With AM05, we obtain for VIrRhCo (space group Pmmm) (at 8 GPa) an electronic DOS in a window of about ±0.2 eV centered on the Fermi energy of 0.594 states/eV per atom and an average Fermi velocity of 4.241 10⁵ m/s.
Calculations on K2MgGeS4 (space group I-42m) with PBEsol yield an E_f of -1.06 eV per atom.
With PBEsol+D3(BJ), we obtain for HBr phase III (space group Cmc21) (+2.4% biaxial strain in the (001) plane, other dimensions held) an orientationally averaged effective hole mass (harmonic average) of 1.379 m_e.
With r2SCAN, we obtain for URe2 (space group P6_3/mmc) (+3% uniaxial strain along [0001]) (remark: doubtful) a strain energy per atom of 8.054 meV/atom.
With AM05, we obtain for YFe4Cu3O12 (space group Im-3) (spins up-up-down-down) (remark: doubtful) a total energy with respect to the ferromagnetically initialised state of 57.80 meV per Fe atom.
Calculations on HfTiNi (space group Pnma) with PBEsol yield a theoretical energy band gap of 0.00 eV.
With PBEsol, we obtain for L12 TiPd3 (space group Pm-3m) a volume of 14.4 Å³/atom. Measurements on it find a volume of 13.94 Å³/atom (diffraction).
With r2SCAN, we obtain for Fe5Pt3 (space group P4/mmm) (remark: doubtful: it includes the strain energy of another functional's geometry) an E_f of -0.22 eV per atom.